DFT results

Calculations on Pd6GaAs [P4/mmm, #123] with r2SCAN yield a volume of 14.8 Å³/atom.

Calculations on CaNbF6 [C2, #5] with r2SCAN yield a volume of 15.5 Å³/atom.

With r2SCAN+U, we obtain for Sr2YCu2AlO7 [Ima2] a volume of 12.8 Å³/atom.

Calculations on CaBi6O4(AsO4)4 [P-1] with r2SCAN yield a volume of 14.4 Å³/atom.

Calculations on Rb3Ce3HfS8 [R-3m, #166] with r2SCAN+rVV10 yield a volume of 30.1 Å³/atom.

Calculations on Rb2AgCuCl6 [I4/mmm, #139] with r2SCAN+rVV10 yield a volume of 24.4 Å³/atom.

With r2SCAN, we obtain for Ca4Pt7Ge6 [Im-3m] a volume of 17.9 Å³/atom.

With r2SCAN, we obtain for Sc2ZrFe4Si4 [Immm] a volume of 14.8 Å³/atom.

With r2SCAN+rVV10, we obtain for LaYCu2Bi4 [P4mm] a volume of 25.3 Å³/atom.

With r2SCAN, we obtain for VPd6Hg [P4/mmm, #123] a volume of 15.3 Å³/atom.

Calculations on Tl2Pb3HgCl8 [R3m, #160] with r2SCAN+rVV10 yield a volume of 36.3 Å³/atom.

With r2SCAN, we obtain for HfZnGe [I4/mmm, #139] a volume of 16.9 Å³/atom.

Calculations on TlBeF3 [Pnma, #62] with r2SCAN yield a volume of 15.5 Å³/atom.

Calculations on Cs2Hg3Se4 [Ibam, #72] with r2SCAN+rVV10 yield a volume of 32.1 Å³/atom.

With r2SCAN+rVV10, we obtain for PrPdSb2 [P4/nmm, #129] a volume of 24.9 Å³/atom. As measured, it has a volume of 24.59 Å³/atom (diffraction).

Calculations on La2CuIn8 [P4/mmm] with r2SCAN yield a volume of 25.4 Å³/atom.

Calculations on CsOsH2Br8 [P-1, #2] with r2SCAN+rVV10 yield a volume of 28.1 Å³/atom.

With r2SCAN, we obtain for La2IrZn [P21/m] a volume of 25.6 Å³/atom.

With r2SCAN, we obtain for MgNbCo2 [P4/mmm, #123] a volume of 14.7 Å³/atom.

Calculations on CdPd2(PO4)2 [Fddd] with r2SCAN yield a volume of 12.0 Å³/atom.

With r2SCAN, we obtain for YAuSe2 [Ima2, #46] a volume of 23.9 Å³/atom.

With r2SCAN, we obtain for Pd4Cu3Al2 [P-3m1, #164] a volume of 13.4 Å³/atom.

With r2SCAN+rVV10, we obtain for MnSe2 [Cmce, #64] a volume of 21.4 Å³/atom. Experimentally, MnSe2 (Pa-3) has a volume of 22.02 Å³/atom (diffraction).

With r2SCAN, we obtain for ZnAu2O4 [I41/amd] a volume of 14.2 Å³/atom.

With r2SCAN+rVV10, we obtain for C3H6N2O2S [P21/c, #14] a volume of 9.4 Å³/atom.

With r2SCAN, we obtain for Zr6As2O [C2/m, #12] a volume of 18.5 Å³/atom.

Calculations on Heusler Ru2MnGa [Fm-3m, #225] with r2SCAN yield a volume of 13.2 Å³/atom.

Calculations on LaCeAg2O2Te2 [P4mm, #99] with r2SCAN yield a volume of 22.2 Å³/atom.

Calculations on Co2RhPt [P4/mmm, #123] with r2SCAN yield a volume of 13.1 Å³/atom.

With r2SCAN+U, we obtain for AgNpO2(SeO3) [P-1, #2] a volume of 14.9 Å³/atom. When it is measured, the volume is 14.67 Å³/atom (193 K, diffraction).

With r2SCAN, we obtain for LiZnP3O9 [P212121, #19] a volume of 11.0 Å³/atom. In experiments on it, the volume is 10.94 Å³/atom (296 K, diffraction).

Calculations on RbNa2Au3P2 [R-3m, #166] with r2SCAN yield a volume of 23.9 Å³/atom.